polar orthorhombic ZrO<sub>2</sub>(100) surface, slab thickness = 10.6 Å / HSE06 (remark: doubtful: the cells may differ in a second way, such as a distortion that only some of them made, so their differences needn't come from the stated change) / electron affinity 2.87 eV; vs experimental value: ZrO2 (phase not stated): electron affinity 2.07 eV
SnGe<sub>2</sub>SeTe<sub>2</sub>(010) surface [Cm], slab thickness = 8.5 Å / PBE / electron affinity 3.97 eV
Ta<sub>2</sub>O<sub>5</sub>(010) surface [Cmmm], slab thickness = 13.0 Å / r2SCAN / electron affinity 4.49 eV; vs experimental value: Ta2O5 (phase not stated): electron affinity 3.3 eV
ordered Bi<sub>2</sub>S<sub>0.5</sub>Se<sub>1.5</sub>Te [C2/m], sheet, 1-layer / PBE+D3(BJ) / electron affinity 4.74 eV
BiSb<sub>3</sub>S<sub>2</sub>Te<sub>4</sub>, sheet / TPSS / electron affinity 4.35 eV
HfTiO4, (100) film, about 12 Å thick (on the ordered crystal's own axes), with Se for the outermost O / PBE / electron affinity 4.68 eV
β-HgS(110) surface, slab thickness = 10.4 Å / LAK / electron affinity 4.95 eV
CdSiN<sub>2</sub>(11-20) surface [R3m], slab thickness = 6.3 Å / PBE / electron affinity 4.57 eV
ordered CdSe<sub>0.5</sub>Te<sub>0.5</sub>(11-20) surface [P3m1], slab thickness = 9.1 Å / HSE06@PBE / electron affinity 3.96 eV
Bi<sub>2</sub>O<sub>2</sub>Te(101) surface [I4/mmm], slab thickness = 7.6 Å / PBEsol / electron affinity 3.19 eV
Ga3PSb2 [Imm2], (010) surface, 12.7 Å film / PBE / electron affinity 4.27 eV
BiSnSbTe<sub>4</sub>, sheet / HSE06 / electron affinity 4.17 eV
Bi<sub>2</sub>ScSbTe<sub>6</sub> [Cm], sheet, thickness of 2 layers / WC (remark: doubtful) / electron affinity 3.78 eV
InGa2AsSb2 [P3m1], (11-20) surface, 8.6 Å film / PBEsol / electron affinity 3.97 eV
YLuN2 [P4/mmm], (110) surface, 4.7 Å film / LDA / electron affinity 2.69 eV
Pd2TeSe3 [P21], sheet, 1 layer / rev-vdW-DF2 (remark: doubtful) / electron affinity 4.10 eV
Si3C2Ge [Imm2], (100) surface, 7.8 Å film / PBEsol / electron affinity 5.00 eV
T2-MgAl2C2 [P-3m1], (10-11) surface, 7.9 Å film / r2SCAN / electron affinity 1.91 eV
orthorhombic GeS [Pnma], sheet, 1-layer / HSE06@PBE / electron affinity 3.02 eV; vs experimental value: GeS (Pnma): electron affinity 4.11 eV (photoemission ionisation energy minus band gap)
WSSe [P-3m1], sheet, 1-layer / PBE+D3(BJ) (remark: doubtful) / electron affinity 3.97 eV
α-GaLiO<sub>2</sub>(11-20) surface, slab thickness = 8.7 Å / PBE / electron affinity 3.31 eV
HfSiO<sub>4</sub>(110) surface [F-43m], slab thickness = 8.7 Å / RPBE / electron affinity 5.15 eV
2H-WTe<sub>2</sub> [P6<sub>3</sub>/mmc], sheet, 1-layer / HSEsol / electron affinity 3.50 eV
Ge2Sc2S5 [P-3m1], sheet, 2 layers / HSE06 / electron affinity 4.81 eV
BiSbTe<sub>3</sub> [R3m], sheet, thickness of 2 layers / PBE+D3 (remark: doubtful) / electron affinity 4.45 eV
cotunnite-type BaH<sub>2</sub>(001) surface, slab thickness = 3.9 Å / r2SCAN / electron affinity 0.99 eV
ordered InSe<sub>0.75</sub>S<sub>0.25</sub> [Pm], sheet, thickness of 2 layers / PBEsol+D3(BJ) (remark: doubtful) / electron affinity 4.55 eV
PbO [Pmn2<sub>1</sub>], sheet, thickness of 2 layers / HSE06@PBE / electron affinity 2.52 eV
ZrSnS4, sheet / HSE06 / electron affinity 6.05 eV
YCuOS(11-20) surface [R3m], slab thickness = 5.7 Å / HSEsol / electron affinity 2.11 eV
PbSnS<sub>2</sub>(110) surface [P4/mmm], slab thickness = 11.8 Å / vdW-DF-cx / electron affinity 3.27 eV
β-Si<sub>3</sub>N<sub>4</sub>(0001) surface, slab thickness = 7.3 Å / PBEsol / electron affinity 3.94 eV; vs experimental value: Si3N4 (amorphous): electron affinity 2.1 eV